triclinic LiMg$_{15}$Al$_{2}$Te$_{18}$ in P$\bar{1}$, no. 2, anion: Te
functional: r2SCAN
hydrolysis reaction energy ΔE for H$_{2}$Te generation: -1.31 eV per H₂O

monoclinic CaBiMgTaO$_{6}$ in P2$_{1}$, no. 4
functional: DD-r2SCANH with spin-orbit coupling
computed band gap: 4.87 eV

hexagonal Ta$_{3}$BeB$_{5}$ in P$\bar{6}$2m, no. 189
functional: r2SCAN
G-modulus: 241 GPa
modulus of elasticity: 568 GPa

rhombohedral NaCaBiWO$_{6}$ in R3, no. 146
functional: r2SCAN
density ρ: 6.67 g/cm³
energy relative to competing phases: 70 meV/atom
E$_{coh}$ per atom: 5.31 eV per atom

rhombohedral Ta$_{2}$Fe$_{3}$GaAs in R3m, no. 160
functional: DD-r2SCANH with spin-orbit coupling
computed band gap: 0.94 eV

rhombohedral MgMoN$_{2}$ in R3m, no. 160
functional: r2SCAN
density ρ: 6.32 g/cm³
energy relative to competing phases: 39 meV/atom
E$_{coh}$ per atom: 5.26 eV per atom

orthorhombic Zn$_{2}$AlSbSe$_{2}$ in C222, no. 21
functional: G0W0 with spin-orbit coupling
computed band gap: 1.73 eV

cubic Ca$_{3}$BiI$_{3}$ in Pm$\bar{3}$m, no. 221, H interstitial
functional: r2SCAN+rVV10, against HSE06's band edges
distance of the deepest charge transition level from the closer band edge: 0.79 eV
defect donor level below the conduction band edge: 1.21 eV
acceptor ionisation energy (E$_{A}$ − E$_{V}$): 0.79 eV

CaScInTeSe6 in C2
functional: r2SCAN
G-modulus: 22 GPa
modulus of elasticity: 54 GPa

orthorhombic vanadium pentoxide in Pnma, no. 62
functional: HSE06
computed direct gap E$_{g}$^dir: 3.78 eV
lab value: V2O5 (Pmmn): smallest direct gap = 2.3 eV (powder, diffuse reflectance)

Y3Ni2CuSi5Se in Pmmn
functional: r2SCAN
K$_{0}$: 101 GPa

cubic Mg$_{6}$Cu$_{16}$Si$_{7}$ in Fm$\bar{3}$m, no. 225
functional: r2SCAN
formation energy per atom: -0.19 eV per atom

rhombohedral SmGaO$_{3}$ in R$\bar{3}$c, no. 167
functional: r2SCAN
density ρ: 7.92 g/cm³
energy relative to competing phases: 41 meV/atom

spinel manganese chromite
functional: r2SCAN
mean atomic volume: 10.6 A^3/atom
lab value: volume = 10.72 Å³/atom (diffraction)

tetragonal CeOsSi in P4/nmm, no. 129
functional: r2SCAN
G-modulus: 46 GPa
modulus of elasticity: 118 GPa

tetragonal Ba$_{4}$As$_{2}$Te in I$\bar{4}$2d, no. 122
functional: r2SCAN
formation energy per atom: -1.60 eV per atom